Calculated properties

Crystal & Symmetry & System & Theory & Remark & Result & measured \\
\hline
NbC & P6$_{3}$/mmc, No. 194 & lattice parameters set to NbN values & AM05 & - & density of states within about 0.2 eV of the Fermi energy 0.528 states/eV per atom & - \\
Ba3Fe2O6 & I4/mmm & - & PET-OMat-S (machine-learned potential) & - & elastic stiffness c44 42.67 GPa; ν$_{VRH}$ 0.289; aggregate compressional wave velocity V$_{P}$ 5.137 km/s; transverse acoustic velocity v$_{T}$ in polycrystalline form 2.799 km/s; Debye temperature from elastic wave velocities 366.7 K & - \\
CuSr$_{2}$AsO$_{6}$ & Fm$\bar{3}$m, No. 225 & - & SevenNet-0 (machine-learned potential) & - & Hill-averaged shear modulus G$_{H}$ 51.68 GPa; E$_{VRH}$ 135.4 GPa; elastic stiffness c11 156.3 GPa; elastic stiffness c12 99.76 GPa; elastic stiffness c44 77.37 GPa; ν$_{VRH}$ 0.310 & - \\
GaInTe$_{3}$ & R32, No. 155 & - & GGA-PBE & doubtful & density of states within about 0.2 eV of the Fermi energy 0.097 states/eV per atom & - \\
ordered Hf$_{0.5}$Zr$_{0.5}$S$_{2}$ & - & sheet, uniaxial Δa/a$_{0}$ = +2.4%, with a the shortest lattice vector & MACE-MPA-0 (machine-learned potential) & - & lowest Γ-point phonon frequency excluding acoustic modes (imaginary reported as negative) 49.55 cm⁻¹ & - \\
SiGe & Imm2 & - & GFN1-xTB (tight binding) & - & V/N 23.2 Å³/atom & - \\
InCuF$_{4}$ & R$\bar{3}$m, No. 166 & - & r2SCAN+rVV10 & doubtful & density of states within about 0.2 eV of the Fermi energy 0.306 states/eV per atom; spin polarization P close to the Fermi level -83.42 % & - \\
Zr$_{5}$HfC$_{3}$N$_{3}$ & Cm, No. 8 & lattice parameters set to HfTi$_{5}$C$_{3}$N$_{3}$ values & SCAN & - & density of states within about 0.4 eV of the Fermi energy 0.193 states/eV per atom & - \\
TaBiPb$_{2}$O$_{6}$ & Pmm2, No. 25 & at 3 GPa & rev-vdW-DF2 & - & calculated band gap E$_{g}$ 1.14 eV & - \\
WTa$_{2}$CN$_{2}$ & Amm2, No. 38 & - & GGA-PBEsol & - & V/N 10.6 Å³/atom & - \\
Al$_{2}$Mg$_{3}$N$_{4}$ & C2/c, No. 15 & under biaxial strain of -2.25% in the (010) plane, other dimensions fixed & GGA-PBEsol & - & calculated band gap E$_{g}$ 3.07 eV & - \\
Nb7Mo & Pm-3 & - & PET-MAD-S 1.6 (machine-learned potential) & - & Hill-averaged shear modulus G$_{H}$ 48.94 GPa; E$_{VRH}$ 131.3 GPa; elastic stiffness c11 224.5 GPa; elastic stiffness c12 94.96 GPa; elastic stiffness c44 40.52 GPa; ν$_{VRH}$ 0.342 & - \\
NiSi2 & Fm-3m & at 3 GPa & r²SCAN & - & V/N 12.9 Å³/atom & NiSi2 (Fm-3m) at ambient pressure: volume 13.17 Å³/atom (diffraction) \\
h-BN & - & initialized in the P63/mmc phase & LDA & - & V/N 8.7 Å³/atom & volume 9.04 Å³/atom (diffraction) \\
Hf$_{3}$GeO$_{8}$ & P$\bar{4}$2m, No. 111 & lattice parameters set to Hf$_{3}$ZrO$_{8}$ values & r²SCAN & - & average nearest-neighbour interatomic distance 1.971 angstrom; average Ge-site bond length (4 nearest neighbors) 1.797 angstrom & - \\
Pd$_{7}$Eu$_{2}$P$_{4}$ & Pmn2$_{1}$, No. 31 & - & PBE+U & - & magnetic moment per atom 0.00 μB per atom & - \\
NbHf$_{2}$O$_{6}$ & P$\bar{3}$m1, No. 164 & under uniaxial strain of -3.6% in the [0001] direction & GGA-PBE & - & V/N 10.7 Å³/atom & - \\
Mo$_{2}$W & P$\bar{3}$m1, No. 164 & ε$_{biax}$ = +0.5% in the (0001) plane & r²SCAN & without LO-TO splitting & highest optical phonon frequency at Γ 238 cm⁻¹ & - \\
ordered BiGa$_{0.5}$In$_{0.5}$O$_{3}$ & P$\bar{6}$m2, No. 187 & - & SevenNet-0+D3(BJ) (machine-learned potential) & - & V/N 14.5 Å³/atom & - \\
AlInNSb & Cm, No. 8 & ε$_{biax}$ = +2% in the (010) plane & PET-MAD-S 1.6 (machine-learned potential) & - & V/N 20.7 Å³/atom & - \\
Cr3Fe3Ge2 & P-6m2 & - & GGA-PBE & - & E$_{f}$ 0.01 eV atom⁻¹ & - \\
VGaO$_{4}$ & Cmmm, No. 65 & - & MACE-MPA-0+D3(BJ) (machine-learned potential) & - & Hill-averaged shear modulus G$_{H}$ 85.00 GPa; E$_{VRH}$ 221.9 GPa; ν$_{VRH}$ 0.305; aggregate compressional wave velocity V$_{P}$ 7.750 km/s; transverse acoustic velocity v$_{T}$ in polycrystalline form 4.102 km/s; Debye temperature from elastic wave velocities 631.2 K & - \\
L10 ZnPt & P4/mmm, No. 123 & ε$_{biax}$ = +1% in the (001) plane & GGA-PBE & without LO-TO splitting & highest optical phonon frequency at Γ 188 cm⁻¹ & - \\
In$_{3}$Sb & Pmm2, No. 25 & ε$_{biax}$ = -3.6% in the (100) plane & GGA-PBE & - & mean in-plane normal stress in the tension-positive convention -2.771 GPa & - \\